PBEsol predicts that hexagonal InTi4SiC2 (P-6m2) has a bulk modulus K of 156 GPa.
optB88-vdW gives YGe3 (Cmcm) (+2% biaxial strain in the (100) plane) a mean density of states in a window of roughly ±0.2 eV centred on EF of 0.338 states/eV per atom.
r²SCAN predicts that orthorhombic Hf-Zn-Al compound Hf2Zn3Al3 (Pmmm) has a mean density of states in a window of roughly ±0.2 eV centred on EF of 0.256 states/eV per atom.
r2SCAN+D3(BJ) predicts that BeHg4Se5 (I-4) (remark: doubtful: the gap is so narrow that the bands may be crossed or inverted) has a calculated bandgap energy of 0.11 eV.
SevenNet-l3i5 (machine-learned potential) gives rhombohedral V-Nb compound V3Nb2 (R-3m) (remark: without LO-TO splitting) a highest-frequency Γ mode without LO–TO splitting of 212 cm^-1.
PBEsol+DMFT predicts that tetragonal MnNaCs2ClF5 (I4mm) has a largest lasting magnetic moment of any d shell in the paramagnetic regime of 3.912 μ_B and a largest instantaneous d-shell magnetic moment of 3.960 μ_B.
LDA predicts that UPt4B (P6/mmm) (+1.5% biaxial strain in the (11-20) plane, other dimensions held) has a net magnetic moment μ of 0.34 μB per atom.
PBEsol+D3 predicts that trigonal ordered InGaS0.5Se2.5 (P-3m1) (remark: doubtful: it includes the strain energy of another functional's geometry) has a ΔHf of -0.48 eV per atom.
r²SCAN gives TiW2Al6 (C222) (at 6 GPa) a volume per atom of 15.0 Å3/atom.
TASK predicts that tetragonal TiCaO3 has a calculated lowest direct bandgap of 3.136 eV. Experiment gives TiCaO3 (orthorhombic perovskite, Pnma) a smallest direct gap of 3.5 eV (Gamma-Gamma, approximate).
EAM (force field) predicts that Pt5Ni4Co (P4/mmm) (+1.8% shear strain between [110] and [001]) has a strain-induced change in total energy of 1.137 meV per atom and a τ_shear of 1.599 GPa.
r2SCAN+rVV10 gives monoclinic Si6H18F2N2Pd (C2/m) a density of 1.800 g/cm3, a mean nearest-neighbour (NN) spacing of 1.438 Å, a cell parameter a of 9.486 Å, a unit-cell parameter b of 7.871 Å, a c-axis lattice parameter of 8.880 Å and a conventional unit-cell parameter β of 92.13 deg.
PBEsol predicts that monoclinic barium strontium zirconium oxide (BaSrZr3O8) (Cm) (remark: doubtful) has a directionally averaged hole effective mass (harmonic mean) of 3.188 m_e.
HSE06+D3(BJ) predicts that triclinic C6H4ClNO2 (P1) (P = 6 GPa) (remark: without LO-TO splitting) has a highest-frequency Γ mode without LO–TO splitting of 3301 cm^-1.
PET-OMAD-S (machine-learned potential) predicts that monoclinic Ga3Al3S6TeSe2 (Cm) (ε_biax = +2% in the (001) plane) has a volume per atom of 23.5 Å3/atom.
TPSS gives tetragonal ordered SrIrGe0.5Si0.5 (P4mm) a reflectivity R(λ = 589 nm) of 42.48 %, a refractive index n (λ = 589 nm) of 2.481, an extinction coefficient k at 589 nm of 2.266, a refractive index n (λ = 193 nm) of 1.483 and an extinction coefficient k at 193 nm of 1.677.
r²SCAN predicts that rhombohedral strontium tin fluoride (SrSnF6) (R-3m) (remark: doubtful: the cell is unstable against strain in DFT) has an elastic stiffness coefficient c44 of 16.99 GPa, a Poisson's ratio (Voigt–Reuss–Hill average) of 0.384, a polycrystalline longitudinal sound velocity of 4.230 km s⁻¹, a vt (polycrystal) of 1.837 km s⁻¹ and a θD from the mean sound velocity of 258.0 K.
vdW-DF2 predicts that A15 V3Si (Pm-3n) has a calculated bandgap energy of 0.00 eV. Experimentally, it has a band gap of 0 eV (a metal, no gap).
HSE06 gives trigonal tin vanadium molybdenum telluride (Sn2VMo2Te10) (P-3m1) a calculated bandgap energy of 0.00 eV.
r²SCAN predicts that Mg3SnSi2O8 (C2/m) (-1% biaxial strain in the (100) plane) has a directionally averaged hole effective mass (harmonic mean) of 2.431 m_e, a strain-induced change in total energy of 1.681 meV per atom and a mean in-plane stress σ∥ (positive = tensile) of -2.005 GPa.
WC predicts that orthorhombic PdYGeSi (Cmcm) (ε_biax = +0.5% in the (010) plane) has a mean density of states in a window of roughly ±0.2 eV centred on EF of 0.320 states/eV per atom.
r2SCAN-L predicts that orthorhombic Sc-Pd-Pt-Al compound Sc4PdPtAl2 (Pmm2) has a mean density of states in a window of roughly ±0.2 eV centred on EF of 0.801 states/eV per atom.
PBEsol predicts that orthorhombic ZnSiO3 (Ibam) (uniaxial [001] strain of -1%) (remark: without LO-TO splitting) has a highest-frequency Γ mode without LO–TO splitting of 1116 cm^-1.
SCAN+rVV10 predicts that trigonal VW2S5Te (P3m1) has a calculated bandgap energy of 0.00 eV.
LDA gives tetragonal calcium magnesium zinc nitride (Ca2MgZnN) (P4/mmm) an elastic stiffness coefficient c33 of 129.0 GPa, an elastic stiffness coefficient c44 of 47.44 GPa, a Poisson's ratio (Voigt–Reuss–Hill average) of 0.232, a polycrystalline longitudinal sound velocity of 6.337 km s⁻¹, a vt (polycrystal) of 3.742 km s⁻¹ and a θD from the mean sound velocity of 460.9 K.
PET-MAD-S 1.6 (machine-learned potential) gives LaNbP2 (R-3m) (on the lattice of LaHfP2) a bulk modulus K of 82 GPa.
GFN1-xTB (tight binding) gives rhombohedral Al3In2NP4 (R3m) an elastic stiffness coefficient c44 of 23.93 GPa, a Poisson's ratio (Voigt–Reuss–Hill average) of 0.329, a Vickers hardness (empirical model) of 3.987 GPa, a polycrystalline longitudinal sound velocity of 5.500 km s⁻¹, a vt (polycrystal) of 2.777 km s⁻¹ and a θD from the mean sound velocity of 332.1 K.
r²SCAN predicts that tetragonal ordered TaW0.8Mo0.2 (P4/mmm) has a cell parameter a of 3.223 Å, a c-axis lattice parameter of 16.12 Å, a density of 17.21 g/cm3, a mean nearest-neighbour (NN) spacing of 2.789 Å, a minimum first-shell distance around W of 2.791 Å and a longest W bond length in the first coordination shell of 2.796 Å.
HSE06 gives tetragonal copper titanium antimonide (CuTi2Sb3) (P-4m2) a calculated bandgap energy of 0.00 eV.
HSE06 predicts that Cs2BaGe2Te4 (C2/m) has a calculated bandgap energy of 1.00 eV.
r²SCAN gives cubic Al3Ti (biaxially strained by +1.5% in the (001) plane, cell otherwise fixed) a mean nearest-neighbour (NN) spacing of 2.817 Å, a minimum first-shell distance around Al of 2.817 Å and a longest Al bond length in the first coordination shell of 2.838 Å.
r²SCAN predicts that tetragonal U-Pt-In compound U2Pt2In (P4/mbm) (remark: not the ground state) has a net magnetic moment μ of 0.98 μB per atom.